magnesium manganese fluoride MgMnF4 (space group Cmmm), +2% uniaxial strain along [010] by hybrid DFT (HSE06) -> magnetic moment 0.83 μB per atom
Fe2CoNi (space group P2/m), -2.4% biaxial strain in the (100) plane by AM05 -> magnetic moment 1.90 μB per atom
distrontium rhodate (space group I4/mmm) by DFT-PBE -> magnetic moment 0.11 μB per atom
manganese cobalt boride MnCoB2 (space group P2_1/m) by DFT-PBEsol -> magnetic moment 0.46 μB per atom [lab value: Co0.5Mn0.5B (alloy, Pnma): saturation moment per atom 0.4245 μB (VSM)]
IrCo2Ni intermetallic (space group R-3m), on the lattice of FeCo2Ni by DFT-PBEsol -> magnetic moment 0.97 μB per atom
manganese platinum telluride MnPtTe2 (space group Pmma) by hybrid DFT (HSE06) -> magnetic moment 0.95 μB per atom
cesium lanthanum vanadium oxide CsLaV2O7 (space group P4/mmm) by PBE+U -> magnetic moment 0.00 μB per atom
strontium titanium chromium telluride Sr2TiCrTe6 (space group P-3m1) by DFT-PBE -> magnetic moment 0.28 μB per atom
Hf2Zr6Co3Ni intermetallic (space group C222) by DFT-PBE -> magnetic moment 0.00 μB per atom
Ni (space group Fm-3m) by WC -> magnetic moment 0.60 μB per atom [lab value: saturation moment per atom 0.62 μB (experimental value quoted from the CRC Handbook)]
ZnMnTe2 (space group Pmmm), +0.75% biaxial strain in the (010) plane by DFT-PBE -> magnetic moment 0.00 μB per atom
nickel iron titanium oxide NiFeTiO5 (space group Amm2) by DFT-PBEsol -> magnetic moment 0.00 μB per atom